Formula & Space group & Functional & Remark & Result & experimental value \\
\hline
LiNO₃ & R3̄c & r2SCAN0 & - & heat of formation -0.99 eV atom⁻¹ & formation enthalpy = -483.1 kJ/mol, or -1.001 eV/atom (298 K) \\
MnWO4 & P2/c & PBE+D3 & D3 may have made this false & bulk modulus B 129 GPa & bulk modulus = 131 GPa (single crystal, high-pressure single-crystal diffraction of Macavei and Schulz) \\
Ca₄Al₆WO₁₆ & I4̄3m & optB88-vdW & - & mean atomic volume 15.3 Å³/atom & volume = 14.85 Å³/atom (diffraction) \\
Cd₂SiO₄ & Fddd & GGA-PBEsol & - & effective isotropic shear modulus μ 41.8 GPa; isotropic modulus of elasticity E 113 GPa; polycrystalline Poisson's ratio ν 0.349; C11 184 GPa; C12 67.4 GPa; C13 134 GPa & - \\
Rb₃Nb₂AsSe₁₁ & Cc & revTPSS & - & theoretical minimum direct band gap 1.38 eV & - \\
VOCl & Pmmn & vdW-DF2 & - & m_spin(V) 1.46 Bohr magnetons & ordered moment = 1.3 μB (for V, roughly, at 2 K, by neutron diffraction, on a powder) \\
ZrS₃ & P2₁/m & r2SCAN+rVV10 & the highest of several in any direction & long-wavelength LO phonon frequency ωLO 537 1/cm & - \\
Ag5SbS4 & Cmc21 & vdW-DF-cx & - & mean atomic volume 20.0 Å³/atom & volume = 20.87 Å³/atom (diffraction) \\